[r2SCAN] Cd₂SrO₃ (P3̄m1, trigonal): mean atomic volume = 14.4 Å^3/atom
[r2SCAN] Y₂Pt₃CuAl₂ (P3m1, trigonal): mean atomic volume = 18.4 Å^3/atom
[PET-MAD-S 1.6 (machine-learned potential)] ordered In₀.₂₅Ga₀.₇₅As (R3m, rhombohedral): mean atomic volume = 24.2 Å^3/atom
[PET-MAD-S 1.6 (machine-learned potential)] Y₂ScPt₆Pd₃ (C2/m, monoclinic), (010) in-plane biaxial strain of +1.5%: mean atomic volume = 17.1 Å^3/atom
[HSE06+D3(BJ)] PdNb₂S₄TeSe (Cm, monoclinic): mean atomic volume = 19.4 Å^3/atom
[SCAN+rVV10] Cs2Na2Mg4AsP3 (I4mm): mean atomic volume = 27.1 Å^3/atom
[HSE06] BaTiMnP₂O (Pmmm, orthorhombic) (remark: doubtful): mean atomic volume = 18.7 Å^3/atom
[HSEsol+SOC] ScIrGa (P-6m2): mean atomic volume = 16.3 Å^3/atom
[PET-OMAD-S (machine-learned potential)] scandium(III) selenide (Sc₂Se₃) (R3̄c, rhombohedral): mean atomic volume = 23.6 Å^3/atom
[PBEsol] K₂AsF₅ (I4mm, tetragonal): mean atomic volume = 17.1 Å^3/atom
[PET-OMAD-S (machine-learned potential)] Li3MoO3F3 (R3), at 6 GPa: mean atomic volume = 9.4 Å^3/atom
[rev-vdW-DF2] rhombohedral tungsten disulfide, ε_[112̄0] = +1%, uniaxial: mean atomic volume = 18.1 Å^3/atom [measured: unstrained WS2 (R3m): volume = 17.74 Å³/atom (diffraction)]
[HSE06] MgCdSeS (Pmm2, orthorhombic), (001) in-plane biaxial strain of -0.75%: mean atomic volume = 20.2 Å^3/atom
[rVV10] VSeBr (P21/m): mean atomic volume = 23.5 Å^3/atom
[r2SCAN-L] NbTi₂Mo (Fm3̄m, cubic): mean atomic volume = 16.6 Å^3/atom
[PBEsol] SnPb₃STeSe₂ (Pmm2, orthorhombic), ε_[100] = +1%, uniaxial: mean atomic volume = 28.9 Å^3/atom
[r2SCAN] BaCa (Pm-3m): mean atomic volume = 54.6 Å^3/atom
[PET-MAD-S 1.6 (machine-learned potential)] Pt₃Ag (Cmmm, orthorhombic): mean atomic volume = 15.7 Å^3/atom [measured: Pt3Ag (Pm-3m): volume = 14.83 Å³/atom (diffraction)]
[Stillinger-Weber (force field)] HgZn₃SeTe₃ (R3m, rhombohedral): mean atomic volume = 28.0 Å^3/atom
[HSE06] SrMg₄Sc (F4̄3m, cubic): mean atomic volume = 27.0 Å^3/atom
[PBEsol] CaAg₂SnSe₄ (I4̄, tetragonal): mean atomic volume = 28.6 Å^3/atom
[HSE06+D3(BJ)] In₂ZrN₂ (R3̄m, rhombohedral): mean atomic volume = 16.2 Å^3/atom
[OFR2] TiCu₂Sn (P4/mmm, tetragonal): mean atomic volume = 15.1 Å^3/atom
[r2SCAN] PtNiGa (P6₃/mmc, hexagonal): mean atomic volume = 13.1 Å^3/atom
[LDA] half-Heusler TiIrSb: mean atomic volume = 18.6 Å^3/atom
[WC] ordered Ge₀.₅Si₀.₅O₂ (Cmmm, orthorhombic), P = 16 GPa: mean atomic volume = 8.3 Å^3/atom
[MS-PBEl] La₂Ru₂GeSi (P4mm, tetragonal), P = 6 GPa: mean atomic volume = 20.2 Å^3/atom
[r2SCAN+D3(BJ)] ZnCdAl₂I₈ (P1, triclinic): mean atomic volume = 39.0 Å^3/atom
[r2SCAN+SOC] MoSi2-type Au₂Al (I4/mmm, tetragonal), (110) in-plane biaxial strain of +1%: mean atomic volume = 16.4 Å^3/atom
[PBEsol] ZrMo₂C (Cmmm, orthorhombic): mean atomic volume = 14.6 Å^3/atom
[HSE06] Co7Cu (Fm-3m): mean atomic volume = 11.9 Å^3/atom
[MS-PBEl] TiTaAl₆ (P4/mmm, tetragonal): mean atomic volume = 15.9 Å^3/atom